Calculated properties

We ran DFT-r2SCAN on tetragonal HfCuSi<sub>2</sub> [P4/nmm] (remark: without LO-TO splitting) and found that its maximum zone-center phonon frequency (no LO-TO splitting) is 360 1/cm.
We ran DFT-r2SCAN on monoclinic In<sub>2</sub>TiF<sub>6</sub> [C2/m] (remark: doubtful: it relaxed to a cell whose proportions differ from the given one's by over 8%; without LO-TO splitting) and found that its maximum zone-center phonon frequency (no LO-TO splitting) is 595 1/cm.
When tetragonal SrLa<sub>2</sub>O<sub>2</sub>F<sub>4</sub> [I4/mmm] is calculated with r2SCAN+D3(BJ) (remark: without LO-TO splitting), the maximum zone-center phonon frequency (no LO-TO splitting) is 557 1/cm.
When monoclinic RbK2NaI4 [P2/m, #10] is calculated with DFT-PBEsol (remark: without LO-TO splitting), the maximum zone-center phonon frequency (no LO-TO splitting) is 131 1/cm.
We ran DFT-PBEsol on tetragonal ordered LiCl<sub>0.5</sub>I<sub>0.5</sub> [I-42d] (-3% biaxial strain in the (001) plane) (remark: without LO-TO splitting) and found that its maximum zone-center phonon frequency (no LO-TO splitting) is 401 1/cm.
When rhombohedral Sn<sub>2</sub>Hg<sub>2</sub>ZnS<sub>5</sub> [R3m] is calculated with PET-MAD-S 1.6 (machine-learned potential) (remark: without LO-TO splitting), the maximum zone-center phonon frequency (no LO-TO splitting) is 306 1/cm.
When rhombohedral LiK<sub>2</sub>BiCl<sub>6</sub> [R3] is calculated with DFT-r2SCAN (remark: without LO-TO splitting), the maximum zone-center phonon frequency (no LO-TO splitting) is 269 1/cm.
We ran PBEsol+D3(BJ) on rhombohedral calcium thioaluminate [R-3m] (+1.5% shear strain between [1-100] and [0001]) (remark: without LO-TO splitting) and found that its maximum zone-center phonon frequency (no LO-TO splitting) is 596 1/cm.
We ran DFT-HSE06 on Z-phase TaCrN (+1.5% biaxial strain in the (001) plane) (remark: without LO-TO splitting) and found that its maximum zone-center phonon frequency (no LO-TO splitting) is 602 1/cm.
We ran DFT-PBEsol on rhombohedral BeCd<sub>2</sub>Zn<sub>2</sub>Te<sub>5</sub> [R3m] (on the lattice of BeHg2Zn2Te5) (remark: without LO-TO splitting) and found that its maximum zone-center phonon frequency (no LO-TO splitting) is 467 1/cm.
We ran DFT-PBEsol on orthorhombic SrCa<sub>2</sub>Ga<sub>4</sub> [Immm] (+2.4% biaxial strain in the (001) plane) (remark: doubtful: the k-mesh, or the interpolation on it, may be too coarse; without LO-TO splitting) and found that its maximum zone-center phonon frequency (no LO-TO splitting) is 206 1/cm.
We ran DFT-HSE06 on orthorhombic Cu<sub>2</sub>CdTiS<sub>2</sub>Se<sub>2</sub> [Fmm2] (on the lattice of Cu2ZnTiS2Se2) (remark: without LO-TO splitting) and found that its maximum zone-center phonon frequency (no LO-TO splitting) is 428 1/cm.
When tetragonal CoIn<sub>2</sub>Cu [P4/mmm] is calculated with HSE12s (remark: not the ground state; doubtful: it relaxed to a cell whose proportions differ from the given one's by over 8%; without LO-TO splitting), the maximum zone-center phonon frequency (no LO-TO splitting) is 172 1/cm.
When rhombohedral CaBi<sub>2</sub>SnO<sub>6</sub> [R3] (at 6 GPa) is calculated with DFT-PBEsol (remark: without LO-TO splitting), the maximum zone-center phonon frequency (no LO-TO splitting) is 633 1/cm.
We ran DFT-r2SCAN on Na2CaGeCl6 [R3] (-2.25% biaxial strain in the (0001) plane, other dimensions held) (remark: without LO-TO splitting) and found that its maximum zone-center phonon frequency (no LO-TO splitting) is 252 1/cm.
When cubic Cs<sub>2</sub>NaZnF<sub>6</sub> [Fm-3m] (at 16 GPa) is calculated with DFT-r2SCAN (remark: without LO-TO splitting), the maximum zone-center phonon frequency (no LO-TO splitting) is 501 1/cm.
We ran rVV10 on hexagonal ScHAt<sub>2</sub> [P6<sub>3</sub>/mmc] (remark: without LO-TO splitting) and found that its maximum zone-center phonon frequency (no LO-TO splitting) is 846 1/cm.
We ran GFN1-xTB (tight binding) on hexagonal Zr<sub>2</sub>S [P6<sub>3</sub>/mmc] (+1.5% uniaxial strain along [0001]) (remark: without LO-TO splitting) and found that its maximum zone-center phonon frequency (no LO-TO splitting) is 149 1/cm.
When corundum vanadium trioxide (+2% biaxial strain in the (11-20) plane, other dimensions held) is calculated with DFT-r2SCAN (remark: doubtful; without LO-TO splitting), the maximum zone-center phonon frequency (no LO-TO splitting) is 528 1/cm.
We ran DFT-HSE06 on trigonal Ag<sub>2</sub>CrO<sub>2</sub> [P-3m1] (remark: without LO-TO splitting) and found that its maximum zone-center phonon frequency (no LO-TO splitting) is 598 1/cm.
When tetragonal BaSrCa<sub>2</sub>Sb<sub>2</sub>O [I4mm] is calculated with PBEsol0 (remark: without LO-TO splitting), the maximum zone-center phonon frequency (no LO-TO splitting) is 310 1/cm.
When Cs2GeP2 [Ibam] (-3.6% biaxial strain in the (100) plane, other dimensions held) is calculated with HSEsol+SOC (remark: without LO-TO splitting), the maximum zone-center phonon frequency (no LO-TO splitting) is 395 1/cm.
When tetragonal MgHgZn<sub>2</sub>S<sub>4</sub> [I-42m] is calculated with r2SCAN+D3(BJ) (remark: without LO-TO splitting), the maximum zone-center phonon frequency (no LO-TO splitting) is 386 1/cm.
We ran DFT-PBEsol on tetragonal CaCo<sub>2</sub>SiGa [I4mm] (remark: without LO-TO splitting) and found that its maximum zone-center phonon frequency (no LO-TO splitting) is 416 1/cm.
When hexagonal ZrAg<sub>3</sub> [P6<sub>3</sub>/mmc] is calculated with PET-MAD-S 1.6 (machine-learned potential) (remark: without LO-TO splitting), the maximum zone-center phonon frequency (no LO-TO splitting) is 177 1/cm.
When trigonal LaY<sub>2</sub>LuO<sub>6</sub> [P3m1] (-1.5% biaxial strain in the (0001) plane) is calculated with DFT-PBEsol (remark: without LO-TO splitting), the maximum zone-center phonon frequency (no LO-TO splitting) is 542 1/cm.
We ran DFT (LDA) on tetragonal sodium fluoride [I4/mmm] (remark: without LO-TO splitting) and found that its maximum zone-center phonon frequency (no LO-TO splitting) is 330 1/cm. Experimentally, NaF (Fm-3m) has a highest zone-centre phonon of 250.5 cm⁻¹.
We ran PET-OMat-S (machine-learned potential) on Al5N2P2As [R3m] (-2% uniaxial strain along [1-100]) (remark: without LO-TO splitting) and found that its maximum zone-center phonon frequency (no LO-TO splitting) is 690 1/cm.
We ran DFT-r2SCAN on tetragonal ZrCoNiSi<sub>2</sub> [I-4m2] (-2% uniaxial strain along [001]) (remark: without LO-TO splitting) and found that its maximum zone-center phonon frequency (no LO-TO splitting) is 515 1/cm.
We ran DFT-HSE06 on tetragonal In<sub>2</sub>Al<sub>2</sub>P<sub>3</sub>As [P-4m2] (+3% uniaxial strain along [110], other dimensions held) (remark: without LO-TO splitting) and found that its maximum zone-center phonon frequency (no LO-TO splitting) is 410 1/cm.
When TiRhPtAu [Pmmm] (on the lattice of ZrRhPtAu) is calculated with PET-OMAD-S (machine-learned potential) (remark: without LO-TO splitting), the maximum zone-center phonon frequency (no LO-TO splitting) is 169 1/cm.
We ran DFT-PBEsol on cubic ScPdAuSn [F-43m] (remark: without LO-TO splitting) and found that its maximum zone-center phonon frequency (no LO-TO splitting) is 192 1/cm.